DFT results

Calculations on CuCd₂InSe₄ (#121) with DFT-HSE06 yield a calculated band gap of 1.04 eV. When CuCd2InSe4 (alloy, F-43m) is measured, the band gap is 1.05 eV.
With DFT-r2SCAN, we obtain for LiAsSe₂ (#9) a calculated band gap of 0.91 eV. Measurements on LiAsSe2 (Cc) find an optical gap of 1.06 eV (at an unstated temperature).
With DFT-HSE06, we obtain for TaO₂I (#63) a calculated band gap of 1.53 eV.
With r2SCAN+rVV10, we obtain for BiSI (#129) a calculated band gap of 0.49 eV. In experiments on BiSI (Pnma), the optical gap is 1.58 eV (light polarised E perpendicular to c).
With HSE06 with spin-orbit coupling, we obtain for MoAsTe₂ (#164) a calculated band gap of 0.98 eV.
With r2SCAN+rVV10, we obtain for Na3RhSn4 (P4/mmm) a calculated band gap of 0.00 eV.
Calculations on NaOH (#129) with DFT-HSE06 yield a calculated band gap of 5.33 eV.
With DFT-r2SCAN, we obtain for ScTiAl₂ (#139) a calculated band gap of 0.00 eV.
With DFT-r2SCAN, we obtain for LaThPd2Si6 (P4mm) a calculated band gap of 0.00 eV.
Calculations on Li₄PdCd₃ (#139) with DFT-r2SCAN yield a calculated band gap of 0.00 eV.
With r2SCAN+rVV10, we obtain for NbMoTe2I2 (Imm2) a calculated band gap of 0.62 eV.
Calculations on Ac₂O₃ (#164) with r2SCAN+rVV10 yield a calculated band gap of 4.04 eV.
With DFT-HSE06, we obtain for NbReO₆ (#146) a calculated band gap of 3.06 eV.
Calculations on TaO(AsO₄) (#19) with DFT-r2SCAN yield a calculated band gap of 4.20 eV.
With DFT-r2SCAN, we obtain for cubic perovskite SrZrO₃ a calculated band gap of 3.90 eV.
Calculations on KCl₃ (#62) with DFT-HSE06 yield a calculated band gap of 4.23 eV.
Calculations on NaSeO2F (Cc) with DFT-HSE06 yield a calculated band gap of 4.02 eV.
With HSE06+D3, we obtain for AgScP2S6 (P-31c) a calculated band gap of 2.95 eV.
With DFT-HSE06, we obtain for LuCuS₂ (#160) a calculated band gap of 2.04 eV.
Calculations on Na2SO4 (C2) with DFT-HSE06 yield a calculated band gap of 6.73 eV.
With DFT-HSE06, we obtain for KZnAs (#194) a calculated band gap of 1.16 eV.
Calculations on LiBePdBr₅ (#11) with DFT-HSE06 yield a calculated band gap of 1.95 eV.
Calculations on Ni3Be2Zn (P4/mmm) with DFT-r2SCAN yield a calculated band gap of 0.00 eV.
With DFT-HSE06, we obtain for K2PtCl6-type Rb₂HfCl₆ a calculated band gap of 5.41 eV.
Calculations on BaCa(BO₃)F (#189) with DFT-HSE06 yield a calculated band gap of 4.71 eV.
With DFT-HSE06, we obtain for NaRhS₂ (#166) a calculated band gap of 2.09 eV.
Calculations on Na₃TbHg₂Pb₂ (#42) with DFT-r2SCAN (remark: 4f levels left out) yield a calculated band gap of 0.00 eV.
With DFT-r2SCAN, we obtain for NaCd(NO₂)₃ (#146) a calculated band gap of 2.71 eV.
With DFT-HSE06, we obtain for Ba2HgBr6 (R-3) a calculated band gap of 3.14 eV.
Calculations on KH₂Cl₃ (#44) with DFT-HSE06 yield a calculated band gap of 7.08 eV.
Calculations on SnB₂O₃F₂ (#143) with r2SCAN+rVV10 yield a calculated band gap of 4.97 eV. Experimentally, SnB2O3F2 (P31m) has a band gap of 5.1 eV (powder, UV-vis reflectance).
With DFT-r2SCAN, we obtain for Zn3(BO3)As (R3c) a calculated band gap of 2.02 eV.